Simulation summary

double perovskite LiLa₂ReO₆ | r²SCAN+D3(BJ) | maximum local spin moment 1.032 Bohr magnetons
BaMoF₆, film with its surfaces parallel to the (112̄0) planes, about 11 Å thick (on the ordered crystal's own axes), with Br for the outermost F | hybrid DFT (HSE06) | maximum local spin moment 1.740 Bohr magnetons
breyite (CaSiO₃), In incorporated on the Ca sublattice (site 3 of 3), 1 in 6 | DFT (r2SCAN) (remark: doubtful) | maximum local spin moment 0.235 Bohr magnetons
Ba₃LaRu₂O₉ (P6₃/mmc) | vdW-DF | maximum local spin moment 0.943 Bohr magnetons; vs experimental value: ordered moment 1.4 μB (6-layer polytype, for Ru, 1.6 K, neutron powder diffraction)
RbCaBrI2 (P21/m), Se substituting for Br, 1 in 6 | hybrid DFT (HSE06) (remark: doubtful: the result may have an error that comes from the set-up or the analysis) | maximum local spin moment 0.694 Bohr magnetons
RbMgCrF6 (P312), (11-20) surface, 10.5 Å film | DFT-PBEsol | maximum local spin moment 2.503 Bohr magnetons
TiVO4 (Imm2), (010) surface, 3.8 Å film | DFT-PBEsol (remark: doubtful) | maximum local spin moment 0.447 Bohr magnetons
NbCr₂Se₆ (C2/m) | hybrid DFT (HSE06) | maximum local spin moment 3.035 Bohr magnetons
BaCa₂As₂O₈ (R3̄), neutral As vacancy defect, 26-atom cell | SCAN+rVV10 (remark: doubtful: the cell, or its vacuum, may be too small for this result) | maximum local spin moment 0.565 Bohr magnetons
CoFCl (P21/m) | mTASK | maximum local spin moment 2.804 Bohr magnetons
WO₃ (P4̄2₁m), Au incorporated on the W sublattice, 1 in 8 | r²SCAN+rVV10 | maximum local spin moment 0.114 Bohr magnetons
scheelite-type PrAsO₄ | TASK | maximum local spin moment 1.837 Bohr magnetons
SrPb₃TiVO₈ (Amm2) | hybrid DFT (HSE06) | maximum local spin moment 0.970 Bohr magnetons
Co5Ni6Cu (Cmmm), Fe substituting for Co (site 2 of 3), 1 in 15 | HSEsol | maximum local spin moment 3.348 Bohr magnetons
CeNbO₄ (0 0 1) surface (I4₁/a), 5.6 Å film | hybrid DFT (HSE06) | maximum local spin moment 0.972 Bohr magnetons
SrVSi₂O₇ (P2₁/m) | r²SCAN+rVV10 | maximum local spin moment 0.781 Bohr magnetons
EuZnSbF (1 0 1) surface (P4/nmm), 7.7 Å film | HSE12 | maximum local spin moment 6.888 Bohr magnetons
VSnS₄ (Pmn2₁), freestanding sheet, 2 layers | HISS | maximum local spin moment 1.074 Bohr magnetons
hexagonal perovskite Ba₅Ta₄O₁₅, Re incorporated on the Ta sublattice (3-fold site), 1 in 4 | DFT-PBEsol (remark: doubtful: differences from other cells or methods may come from unequal k-meshes, smearings or other settings) | maximum local spin moment 0.719 Bohr magnetons
AgCrTe₂ (112̄0) surface (R3̄m), 7.9 Å film | MGGAC | maximum local spin moment 3.533 Bohr magnetons
ScGe₂TaO₈ (I4̄m2), neutral H interstitial, 24-atom cell | HLE17 (remark: doubtful: differences from other cells or methods may come from unequal k-meshes, smearings or other settings) | maximum local spin moment 0.773 Bohr magnetons
Ba₂ZrMoO₆ (I4/mmm) | hybrid DFT (HSE06) | maximum local spin moment 1.609 Bohr magnetons
H4MnPO5F (P-1) | LDA+U | maximum local spin moment 4.656 Bohr magnetons
MoI₃ (Pmmn), Te incorporated on the I sublattice (site 2 of 4), 1 in 24 | N12 (remark: doubtful: the cell may not be fully relaxed) | maximum local spin moment 1.876 Bohr magnetons
CoC₄N₂H₄Cl₂, freestanding sheet | PBEsol+SOC | maximum local spin moment 2.505 Bohr magnetons | maximum on-site orbital magnetic moment (absolute value) 0.346 Bohr magnetons
Ba₄N₂FBr (R3̄m), C incorporated on the N sublattice, 1 in 8 | DFT (r2SCAN) (remark: doubtful) | maximum local spin moment 0.679 Bohr magnetons
CaIrO3-type MgSiO₃, Re incorporated on the Mg sublattice, 25% Re | DFT-PBEsol (remark: doubtful: two programs disagree under PBEsol) | maximum local spin moment 0.510 Bohr magnetons
YMoO₃ (0 0 1) surface (Pnma), 10.4 Å film | HISS (remark: not the ground state) | maximum local spin moment 1.964 Bohr magnetons
CdIn11Al12N24 (Amm2) | DFT (LDA) (remark: doubtful: the moment doesn't fit the electron count, so bands are partly filled on this k-mesh) | maximum local spin moment 0.112 Bohr magnetons
Rb₂CuAuCl₆ (I4/mmm), neutral Au vacancy defect, 40-atom cell | DFT (r2SCAN) | maximum local spin moment 0.431 Bohr magnetons
K₂IrO₄ (0 0 1) surface (C2/m), 5.8 Å film | r²SCAN+D3(BJ) | maximum local spin moment 0.399 Bohr magnetons
Ti₂Mo₂CN₃ (P3m1), Nb incorporated on the Ti sublattice (next to 3 C and 3 N), 1 in 8 | v2-sregTM | maximum local spin moment 0.369 Bohr magnetons